{"compound": "ordered VTe0.5Se1.5", "space_group": "#164", "method": "LDA", "remark": "doubtful: it includes the strain energy of another functional's geometry", "energy of mixing ΔE_mix (reference states: VTe2 and VSe2, both in space group P-3m1) [meV/atom]": -0.822}
{"compound": "Pd5PtSn2", "space_group": "#139", "method": "r2SCAN", "density of states N(E) averaged over approximately E_F ± 0.4 eV [states/eV per atom]": 0.394, "maximum phonon frequency at Γ (simulation cell) [1/cm]": 207.7, "energy of mixing ΔE_mix (reference states: Pt3Sn and Pd3Sn, both in space group Pm-3m) [meV/atom]": -11.11}
{"compound": "HfSe2", "space_group": "#166", "method": "r²SCAN+D3(BJ)", "volume [Å³ per atom]": 26}
{"compound": "NiGaAs", "space_group": "#129", "method": "HSE06", "calculated band-gap energy [eV]": 0.0}
{"compound": "ordered Lu2P0.5As0.5Bi", "space_group": "#10", "method": "PET-OMat-S (machine-learned potential)", "E_form [eV/atom]": -1.1}
{"compound": "Mg2Cd4SeS3Te2", "space_group": "#1", "method": "HSE06", "calculated band-gap energy [eV]": 2.0}
{"compound": "BaCO3", "space_group": "#44", "method": "PBEsol", "volume [Å³ per atom]": 16, "experiment": "BaCO3 (Pnma): volume 15.19 Å³/atom (diffraction)"}
{"compound": "ordered AlP0.2As0.6Sb0.2", "space_group": "#160", "method": "PBEsol", "frequency of the lowest Γ-point optical mode (negative values denote imaginary frequencies) [1/cm]": 43.07}
{"compound": "post-perovskite MgSiO3", "system": "sheared by +1.12% between the [010] and [100] axes", "method": "r²SCAN+D3(BJ)-ATM", "strain energy per atom [meV/atom]": 0.274, "tangential stress [GPa]": 0.972}
{"compound": "Au", "system": "uniaxially strained by +0.75% along [111]", "method": "r2SCAN", "lattice constant a [angstrom]": 4.123, "theoretical density [g/cm^3]": 18.66, "mean nearest-neighbour (NN) spacing [angstrom]": 2.905, "d_min(Au–first shell) [angstrom]": 2.905, "maximum first-shell bond length around gold [angstrom]": 2.927, "experiment": "unstrained Au (cubic, Fm-3m): a = 4.079 Å (300 K); unstrained Au (fc cubic, Fm-3m): density 19.3 g/cm³ (293 K)"}
{"compound": "CoCu2", "space_group": "P-62m", "system": "on the lattice of CoAl2", "method": "PBEsol", "density of states N(E) averaged over approximately E_F ± 0.2 eV [states/eV per atom]": 1.464, "DOS spin polarization near E_F [%]": -78.78, "maximum spin magnetic moment on a single atom [Bohr magnetons]": 1.620}
{"compound": "IrNi", "space_group": "#123", "method": "LDA", "density of states N(E) averaged over approximately E_F ± 0.2 eV [states/eV per atom]": 1.068, "Fermi velocity averaged over the Fermi surface [10⁵ m/s]": 4.166}
{"compound": "OsOCl2", "space_group": "#71", "method": "rVV10", "E_form [eV/atom]": -0.9}
{"compound": "SnGe6C", "space_group": "#156", "system": "uniaxially strained by +0.75% along [0001]", "method": "MACE-MPA-0 (machine-learned potential)", "remark": "without LO-TO splitting", "top zone-centre optical mode [1/cm]": 431}
{"compound": "PtCo3Al4", "space_group": "#123", "method": "mBEEF", "E_form [eV/atom]": -0.8}
{"compound": "CO2", "space_group": "#167", "system": "under an applied pressure of 3 GPa", "method": "rVV10", "volume [Å³ per atom]": 12, "experiment": "CO2 (Pa-3) at ambient pressure: volume 14.82 Å³/atom (150 K, diffraction)"}
{"compound": "rock salt ZrN", "system": "biaxial ε_∥ = -0.8%, (111) plane", "method": "AM05", "remark": "without LO-TO splitting", "top zone-centre optical mode [1/cm]": 509}
{"compound": "CaNiPN", "space_group": "P4/nmm", "method": "PBEsol", "E_form [eV/atom]": -1.1}
{"compound": "wurtzite AlAs", "space_group": "#186", "system": "under an applied pressure of 2 GPa", "method": "r2SCAN", "calculated direct gap E_g,dir [eV]": 2.382, "experiment": "AlAs (F-43m) at ambient pressure: smallest direct gap 3.0 eV (approximate)"}
{"compound": "Ta3Ti2N5", "space_group": "P-6m2", "method": "HSE06", "calculated band-gap energy [eV]": 0.0}
{"compound": "In2GaAsPSb", "space_group": "#1", "method": "CAM-B3LYP", "volume [Å³ per atom]": 27}
{"compound": "Si5C", "space_group": "#187", "system": "uniaxially strained by -2% along [1-100]", "method": "r2SCAN", "avg. transverse strain ε_T [%]": 0.426}
{"compound": "PtAl", "space_group": "#59", "method": "PBEsol", "volume [Å³ per atom]": 15}
{"compound": "ordered In0.5Ga0.5As0.25P0.5Sb0.25", "space_group": "#3", "system": "under an applied pressure of 1 GPa", "method": "r2SCAN", "lattice constant a [angstrom]": 5.847, "unit-cell parameter b [angstrom]": 5.903, "unit-cell edge length c [angstrom]": 5.860, "theoretical density [g/cm^3]": 5.154, "mean nearest-neighbour (NN) spacing [angstrom]": 2.479, "d_min(As–first shell) [angstrom]": 2.487}